First-principles data

Task: estimate the SCAN+rVV10 result for the (001) surface of CaNi4Si2 in P42/mnm (5.4 Å film).
Answer: work function 3.93 eV

Q: What does HSE06 give for the (010) face of CrGa2Sb2 in Ibam (film thickness 11.7 Å) (remark: doubtful)?
A: The work function is 4.49 eV.

Q: What does vdW-DF-cx give for the (010) face of PdSe2 in Pa-3 (film thickness 15.0 Å)?
A: The work function is 4.97 eV.
When PdSe2 (puckered pentagonal layered, Pbca) is measured, the work function is 4.88 eV (film, 20 layers, Kelvin probe force microscopy).

Task: estimate the r2SCAN+D3(BJ)-ATM result for the (001) face of AuCu in I4_1/amd (film thickness 12.0 Å).
Answer: work function 4.81 eV

Q: What does PBEsol give for the (11-20) surface of HfPo in P63/mmc (3.7 Å film)?
A: The work function is 3.68 eV.

Q: What does TM give for the (100) face of WRu3 in I4/mmm (film thickness 9.5 Å)?
A: The work function is 4.74 eV.

Task: estimate the BEEF-vdW result for the (100) surface of Ti2Bi in I4/mmm (8.1 Å film) (remark: doubtful: the cells may differ in a second way, such as a distortion that only some of them made, so their differences needn't come from the stated change).
Answer: work function 4.19 eV

Q: What does EV93 give for the (100) face of BaRuPF in P4/nmm (film thickness 10.2 Å)?
A: The work function is 2.79 eV.

Task: estimate the LDA result for the (11-20) face of Ti2GeN in R-3m (film thickness 6.0 Å).
Answer: work function 3.71 eV

Q: What does PBEsol give for the (010) face of BaCaFeN2 in C2/m (film thickness 9.9 Å) (remark: not the ground state)?
A: The work function is 2.72 eV.

Q: What does PBEsol give for the (100) face of Zr5Ru in C2/m (film thickness 10.2 Å)?
A: The work function is 3.51 eV.

Q: What does PBEsol give for a slab model of the (101) surface of Ru2PtAl3 (slab thickness ca. 11 Å, Miller indices {310} in the underlying cubic lattice, Cu substitution at the outermost Al positions)?
A: The work function is 4.47 eV.

Q: What does r2SCAN give for the (001) face of Cs2AgCl in Cmcm (film thickness 19.5 Å)?
A: The work function is 1.75 eV.

Q: What does HSE12s give for the (010) face of SrPdNiGa5 in Imm2 (film thickness 7.1 Å)?
A: The work function is 3.80 eV.

Task: estimate the AM05 result for the (110) face of AuAg4Sn in Amm2 (film thickness 7.7 Å) (remark: doubtful: the cells may differ in a second way, such as a distortion that only some of them made, so their differences needn't come from the stated change).
Answer: work function 4.43 eV

Task: estimate the BEEF-vdW result for the (100) face of Nb2W6Mo3 in C2/m (film thickness 14.2 Å).
Answer: work function 4.39 eV

Q: What does r2SCAN give for a slab model of the (110) surface of TaPt (t_film ≈ 9 Å, surface ∥ parent {11-22}_hex)?
A: The work function is 4.45 eV.

Task: estimate the MS0 result for the (11-20) surface of Ag6Al in R-3 (7.6 Å film).
Answer: work function 4.13 eV

Task: estimate the HISS+SOC result for the (110) face of IrRhIn2 in Fm-3m (film thickness 4.5 Å).
Answer: work function 4.62 eV

Task: estimate the PBEsol result for a (0001) film of CaY3 (about 11 Å thick ({0001} on the underlying hexagonal axes)).
Answer: work function 3.18 eV

Q: What does MS1 give for the (11-20) face of ScSnO2 in R-3m (film thickness 4.8 Å) (remark: doubtful)?
A: The work function is 3.89 eV.

Task: estimate the PBEsol result for the (101) face of Hf4InSn in P4/mcc (film thickness 6.5 Å).
Answer: work function 3.88 eV

Task: estimate the HSE06 result for a (100) film of YNi2Sb2 (about 9 Å thick (on the ordered crystal's own axes), with Pd for the outermost Ni).
Answer: work function 4.41 eV

Q: What does optB88-vdW give for the (001) surface of Ru5AuGa6 in Immm (12.7 Å film)?
A: The work function is 4.79 eV.